Simulation summary

W₂GaC [P6₃/mmc, no. 194] by SCAN (remark: doubtful: it includes the strain energy of another functional's geometry) → formation energy 0.2 eV atom⁻¹
CoPtPd2Si5 [P3m1], +1.5% uniaxial strain along [0001] by PET-MAD-S 1.6 (machine-learned potential) → ΔE vs. the undeformed cell 1.394 meV/atom, longitudinal stress in uniaxial tension (+) or compression (−) 1.626 GPa
BaPtO3 [P63/mmc] by PBEsol → calculated bandgap energy 1.7 eV
InTaNi2 [P4/mmm], on the lattice of AlTaNi2 by PBEsol → average DOS within approximately ±0.2 eV of the Fermi level 0.727 states/eV per atom, Fermi velocity averaged over the Fermi surface 4.654 10⁵ m/s, isotropic shear modulus μ (Hill approximation) 73.60 GPa, VRH-averaged elastic modulus E 204.1 GPa, elastic tensor component C11 331.7 GPa, elastic tensor component C12 272.4 GPa
Rb2PdH6 [Fm-3m] by DD-RSH-CAM → calculated Eg (direct) 6.321 eV
SrCu₂GeSb₂ [P3̄m1, no. 164], in the unit cell of SrCu₂SnSb₂ by LDA → average DOS within approximately ±0.2 eV of the Fermi level 0.163 states/eV per atom
CsHg₂P [I4₁/amd, no. 141] by PBEsol → average volume per atom 43 Å^3/atom
SrIn2S4 [I422] by LDA → average volume per atom 24 Å^3/atom [measured: SrIn2S4 (Fddd): volume 25.66 Å³/atom (diffraction)]
Y₃ScO₆ [R3̄, no. 148] by LAK → average electron effective mass 0.57 m_e
CoFe₇B₄ [Amm2, no. 38], pressurized to 6 GPa by PBEsol → longest center-to-vertex distance in the Fe coordination polyhedron 2.629 angstrom, volumetric strain -2.213 %
TiPtSe₂Te₂ [P3̄m1, no. 164] by vdW-DF-cx (remark: doubtful: it includes the strain energy of another functional's geometry) → formation energy -0.5 eV atom⁻¹
RhPd3 [Pmmm] by HSE06 → spin polarization near the Fermi level -66.94 %